Formula, Symmetry, Case, Method, Result, lab value
YLuCl6, C2, "sheet, 4 layers", DFT-LDA, calculated smallest direct gap 4.588 eV, -
HfTa2C3, "Immm, No. 71", -, r2SCAN meta-GGA, lattice constant a 3.196 Å; lattice constant b 4.511 Å; lattice constant c 9.579 Å; density 13.86 g/cm³; mean distance to the nearest neighbour 2.250 Å; shortest distance between two atoms 2.248 Å, -
vacancy-ordered double perovskite Rb2ZrCl6, Fm-3m, -, GGA-PBEsol, volume 28.8 Å³ per atom, volume = 29.29 Å³/atom (diffraction)
In5P2AsSb2(11-20) surface, "R3m, No. 160", 8.7 Å film, GGA-PBEsol, calculated smallest direct gap 0.888 eV, -